Simulation summary

| compound | symmetry | case | method | remark | result | experimental value |
|---|---|---|---|---|---|---|
| Pt$_2$CuIn | Cmmm | - | optB86b-vdW | - | density of states within about 0.2 eV of the Fermi energy 0.303 states/eV per atom; mean Fermi speed 7.934 10⁵ m/s | - |
| Ba$_4$HfGe$_3$O$_{12}$ | P4/mmm | - | LDA | - | calculated minimum direct energy gap 1.585 eV | - |
| Ba$_4$ClF$_7$ | Pm | - | r2SCAN | - | average distance from the Ba site to its first coordination shell 2.694 angstrom | - |
| Cu$_3$VS$_2$Te$_2$ | Cmm2 | - | PBEsol | - | frequency of the lowest Γ-point optical mode (negative values denote imaginary frequencies) 69.41 1/cm | - |
| Ba$_2$MgB$_2$O$_6$ | R$\bar{3}$m | - | DD-RSH-CAM | - | calculated band gap 8.59 eV | - |
| CaAl$_2$Se$_4$ | I$\bar{4}$ | - | HSE06 | - | E$_f$ -1.33 eV atom⁻¹ | - |
| BaPtCdSn$_2$ | Imm2 | - | HSE06 | - | mean atomic volume 26.8 Å³/atom | - |
| ZnTe | P6$_4$22 | - | PBEsol | - | mean atomic volume 25.1 Å³/atom | ZnTe (F-43m): volume = 28.22 Å³/atom (diffraction) |
| Cd$_3$Cu | Pmm2 | - | PBEsol | without LO-TO splitting | highest-frequency Γ mode without LO–TO splitting 174 1/cm | - |
| GaAl$_2$As$_3$ | Imm2 | at 1 GPa | PBEsol | without LO-TO splitting | highest-frequency Γ mode without LO–TO splitting 362 1/cm | - |
| Mg$_3$N$_2$ | P6$_3$/mmc | -1.5% biaxial strain in the (0001) plane | LDA | - | calculated minimum direct energy gap 1.622 eV | unstrained Mg3N2 (anti-bixbyite, Ia-3): band gap = 2.8 eV |
| CsRbH$_2$Se$_2$ | Pm | - | MACE-MPA-0 (machine-learned potential) | doubtful: it relaxed to a cell whose proportions differ from the given one's by over 8% | E$_f$ -0.74 eV atom⁻¹ | - |
| MnCuZn$_6$ | P4/mmm | +2% biaxial strain in the (001) plane | r2SCAN | - | density of states within about 0.2 eV of the Fermi energy 0.263 states/eV per atom; maximum local spin moment 3.701 μB; mean in-plane stress σ$_∥$ (positive = tensile) 1.902 GPa | - |
| Hf$_2$B | R$\bar{3}$m | - | r2SCAN | - | frequency of the lowest Γ-point optical mode (negative values denote imaginary frequencies) 47.08 1/cm | - |
| double perovskite Sr$_2$AlTaO$_6$ | Fm$\bar{3}$m | - | WC | - | mean atomic volume 11.8 Å³/atom | - |
| Sr$_2$Fe$_2$OS$_2$F$_2$ | I4/mmm | - | TM | - | net magnetization 0.84 μB/atom | - |
| Co$_2$FeGa | P4/mmm | - | r2SCAN | - | net magnetization 1.28 μB/atom | Co2FeGa (Fm-3m): saturation moment per atom = 1.29 μB (at 4.2 or 5 K) |
| ordered Sn$_{0.375}$Ge$_{0.625}$ | Cm | +1% biaxial strain in the (001) plane | r2SCAN | - | frequency of the lowest Γ-point optical mode (negative values denote imaginary frequencies) 43.84 1/cm | - |
| SrLuAgSe$_3$ | C2/m | - | r2SCAN | doubtful | mean high-frequency relative permittivity 6.763; long-wavelength index of refraction (isotropic average) 2.601 | - |
| BaAg$_2$As$_2$ | I4/mmm | - | WC | - | mean atomic volume 23.0 Å³/atom | volume = 23.02 Å³/atom (295 K, diffraction) |
| Mg$_4$Pt$_3$AuGa$_2$ | C2 | +3% biaxial strain in the (001) plane | WC | - | mean atomic volume 18.4 Å³/atom | - |
| TiPt$_2$Se$_6$ | P$\bar{3}$m1 | at 8 GPa | rev-vdW-DF2 | - | mean atomic volume 19.3 Å³/atom | - |
| TiNiCuAl | F$\bar{4}$3m | +1% biaxial strain in the (001) plane | HSE06 | - | mean atomic volume 13.0 Å³/atom | - |
| ZrMo2VSi4 | Pmm2 | - | AM05 | doubtful: it includes the strain energy of another functional's geometry | E$_f$ -0.37 eV atom⁻¹ | - |
| CaMg$_2$As$_2$ | P$\bar{3}$m1 | - | PBEsol | - | theoretical density 3.452 g cm⁻³; average nearest-neighbor distance 2.722 angstrom; a-axis lattice constant 4.338 angstrom; unit-cell parameter c 7.039 angstrom; ⟨d⟩ from the Mg site to its 7 NNs 2.868 angstrom | density = 3.4 g/cm³ (Al2CaSi2 type, X-ray density), a = 4.34, c = 7.13 Å (Al2CaSi2 type, X-ray diffraction) |
| MgZnRb$_2$F$_6$ | Fm$\bar{3}$m | - | PBEsol | - | Hill-averaged shear modulus G$_H$ 40.53 GPa; VRH Young's modulus 103.0 GPa; C$_{11}$ 123.3 GPa; C$_{12}$ 50.62 GPa; C$_{44}$ 43.59 GPa | - |
| In$_2$Ga$_2$AlP$_5$ | Imm2 | - | PBEsol | - | average electron effective mass 0.11 m₀ | - |
| ZnAg<sub>2</sub>GeS<sub>4</sub> | Pc | - | PBEsol | - | frequency of the lowest Γ-point optical mode (negative values denote imaginary frequencies) 36.78 1/cm | - |
| Mg$_3$BeO$_4$ | P6$_3$mc | - | r2SCAN | - | mean κ$_{lat}$ (T = 300 K) 31.39 W/(m K); κ$_L$ perpendicular to c at 300 K 28.43 W/(m K); lattice thermal conductivity parallel to c (300 K) 37.30 W/(m K); Tr(κ$_L$)/3 at 300 K with zero isotopic mass variance 32.40 W/(m K) | - |
| WRu$_2$Zn | Fm$\bar{3}$m | at 7.5 GPa | WC | - | density of states within about 0.2 eV of the Fermi energy 0.154 states/eV per atom; mean Fermi speed 5.275 10⁵ m/s | - |
| Ti$_2$Pt$_2$Cu$_2$InAl | P$\bar{4}$m2 | - | MACE-MPA-0 (machine-learned potential) | - | Hill-averaged shear modulus G$_H$ 45.31 GPa; VRH Young's modulus 123.8 GPa; C$_{11}$ 240.8 GPa; C$_{12}$ 65.46 GPa; C$_{13}$ 148.3 GPa; C$_{33}$ 186.2 GPa | - |
| Y$_4$Bi$_3$Sb | Cmmm | - | HSE06 | - | E$_f$ -1.22 eV atom⁻¹ | - |